{"formula": "Sc6Sn2O", "sg": "Fm-3m", "case": "(111) surface, 20.5 Å film", "xc": "MS-PBEl", "remark": "doubtful: it includes the strain energy of another functional's geometry", "surface energy σ [J m-2]": 1.11}
{"formula": "Ir2Rh3NiPt", "sg": "P-1", "xc": "HSE06", "formation energy from the elements [eV/atom]": 0.04}
{"formula": "MgAlInTe4", "sg": "Ama2", "xc": "HSE06", "calculated bandgap [eV]": 1.75}
{"formula": "tetragonal SrTiO3", "sg": "I4/mcm", "case": "Ba substituting for Ti, 1 in 8", "xc": "PBEsol", "net spin magnetization integrated over the cell [Bohr magnetons]": 2, "largest local spin magnetic moment μ_spin [Bohr magnetons]": 0.275}
{"formula": "CsLaPbF6", "sg": "P3", "case": "neutral interstitial La, 27-atom cell", "xc": "r2SCAN", "maximum displacement of a host atom from its unrelaxed position [angstrom]": 2.654}
{"formula": "Mg2Hf2Ti", "sg": "I4/mmm", "case": "Zn substituting for Mg, 1 in 10", "xc": "HSEsol", "density of states N(E) averaged over approximately EF ± 0.4 eV [states/eV per atom]": 0.551}
{"formula": "PdPS (palladium phosphide sulfide)", "sg": "P213", "case": "(001) facet, 5.8 Å film", "xc": "r2SCAN", "work function Φ [eV]": 5.20}
{"formula": "Ni4AgAl5", "sg": "P4/mmm", "xc": "TM", "remark": "doubtful: it includes the strain energy of another functional's geometry", "formation energy from the elements [eV/atom]": -0.53}
{"formula": "RbZnP", "sg": "P63/mmc", "case": "(11-20) facet, 10.1 Å film", "xc": "PBEsol", "IP [eV]": 3.62}
{"formula": "TiNbWAl", "sg": "P4mm", "xc": "r2SCAN", "lattice parameter a [angstrom]": 3.277, "c lattice constant [angstrom]": 6.134, "ρ_calc [g cm⁻³]": 8.866, "average distance from each atom to its closest neighbor [angstrom]": 2.757, "minimum interatomic distance [angstrom]": 2.736}
{"formula": "RuNi3Al4", "sg": "P4/mmm", "case": "Pt substituting for Ni (next to 8 Al and 6 Ni), 1 in 12", "xc": "AM05", "density of states N(E) averaged over approximately EF ± 0.4 eV [states/eV per atom]": 0.434}
{"formula": "Sc3AgIn2", "sg": "P4/mmm", "case": "(110) facet, 9.5 Å film", "xc": "HISS", "calculated bandgap [eV]": 0.00}
{"formula": "LiNaPb2Br4Cl2", "sg": "P1", "xc": "PBEsol", "electron effective mass m* [m₀]": 0.84}
{"formula": "C40 niobium disilicide", "sg": "P6222", "experiment": "formation enthalpy = -32.1 kcal/mol (298 K)", "xc": "MACE-MPA-0 (machine-learned potential)", "formation energy from the elements [eV/atom]": -0.57}
{"formula": "Sc3As2Se", "sg": "Immm", "xc": "r2SCAN", "lattice parameter a [angstrom]": 3.866, "lattice parameter b [angstrom]": 5.464, "c lattice constant [angstrom]": 11.62, "ρ_calc [g cm⁻³]": 4.920, "average distance from each atom to its closest neighbor [angstrom]": 2.703, "minimum interatomic distance [angstrom]": 2.691}
{"formula": "ordered Sr1.5Ca0.5Zn", "sg": "P4mm", "case": "(110) facet, 5.4 Å film", "xc": "HSE06", "remark": "doubtful: it includes the strain energy of another functional's geometry", "surface energy σ [J m-2]": 0.45}
{"formula": "Pt5CdSi", "sg": "P4/mmm", "xc": "HSE06", "calculated bandgap [eV]": 0.00}
{"formula": "H2V2O5", "sg": "C2/m", "experiment": "H2V2O5 (C2/m): a = 12.208, b = 2.997, c = 4.84 Å (nanostructure, powder X-ray diffraction, on the paper's own axes)", "xc": "r2SCAN", "lattice parameter a [angstrom]": 11.99, "lattice parameter b [angstrom]": 2.872, "c lattice constant [angstrom]": 4.860, "ρ_calc [g cm⁻³]": 3.663, "average distance from each atom to its closest neighbor [angstrom]": 1.387, "conventional-cell β [°]": 94.87}
{"formula": "BaAs3", "sg": "P21/c", "case": "(001) facet, 8.5 Å film", "xc": "r2SCAN+D3(BJ)-ATM", "EA [eV]": 3.25}
{"formula": "Ba2ScSbO6", "sg": "Fm-3m", "case": "Sn substituting for Sb, 1 in 4", "xc": "HLE16", "remark": "doubtful", "net spin magnetization integrated over the cell [Bohr magnetons]": 0.293, "largest local spin magnetic moment μ_spin [Bohr magnetons]": 0.034}
{"formula": "Pd6ZnSi", "sg": "I4/mmm", "case": "(100) facet, 6.1 Å film", "xc": "r2SCAN", "remark": "doubtful", "density of states N(E) averaged over approximately EF ± 0.2 eV [states/eV per atom]": 0.729}
{"formula": "Sc4PAsSb2", "sg": "P2/m", "case": "Te substituting for As, 1 in 4", "xc": "r2SCAN", "density of states N(E) averaged over approximately EF ± 0.4 eV [states/eV per atom]": 0.208}
{"formula": "Ca2SiGeO6", "sg": "Fm-3m", "xc": "PBEsol", "directionally averaged hole effective mass (harmonic mean) [m₀]": 0.881, "Voigt–Reuss–Hill shear modulus [GPa]": 141.8, "aggregate Young's modulus Y (VRH) [GPa]": 347.5, "frequency of the highest optical mode at Γ in the computed cell [cm⁻¹]": 896.3, "Hill-averaged Poisson ratio": 0.225, "polycrystalline longitudinal sound velocity [km/s]": 9.210}
{"formula": "MgLaZnIn2", "sg": "I-4m2", "case": "neutral Zn vacancy, 25-atom cell, from the pure elements", "xc": "LDA", "remark": "doubtful: it includes the strain energy of another functional's geometry", "energy of formation [eV]": 1.40}
{"formula": "Hf3NbAl8", "sg": "R3m", "xc": "r2SCAN", "density of states N(E) averaged over approximately EF ± 0.4 eV [states/eV per atom]": 0.393}
{"formula": "Hf3Cu", "sg": "P4/mmm", "xc": "WC", "density of states N(E) averaged over approximately EF ± 0.4 eV [states/eV per atom]": 0.925}
{"formula": "tetragonal lanthanum niobate", "experiment": "LaNbO4 (monoclinic, C2/c): density = 5.906 g/cm³ (powder, X-ray density, XRD unit cell)", "xc": "r2SCAN", "lattice parameter a [angstrom]": 5.403, "c lattice constant [angstrom]": 11.61, "ρ_calc [g cm⁻³]": 5.799, "average distance from each atom to its closest neighbor [angstrom]": 1.974, "average distance from La to its 8 nearest neighbors [angstrom]": 2.507}
{"formula": "In4Sn5", "sg": "I4/mmm", "case": "Pb substituting for Sn (next to 8 In and 4 Sn), 1 in 15", "xc": "vdW-DF2", "remark": "doubtful: it includes the strain energy of another functional's geometry", "energy of substitution [eV]": -0.22}
{"formula": "KCeSe4", "sg": "P4/nbm", "xc": "PET-OMat-S (machine-learned potential)", "atomic volume [A^3/atom]": 28.8}
{"formula": "LaIrRhSb2", "sg": "P4/nmm", "case": "neutral Sb vacancy (5-fold site), 30-atom cell, from the pure elements", "xc": "r2SCAN", "energy of formation [eV]": 4.23}
{"formula": "Ca6HfS8", "sg": "Fm-3m", "xc": "GW (G₀W₀@r2SCAN)", "calculated bandgap [eV]": 4.15}
{"formula": "Sc2MnNiO6", "sg": "P21/c", "case": "(010) facet, 10.7 Å film", "xc": "r2SCAN", "remark": "not the ground state", "EA [eV]": 4.59}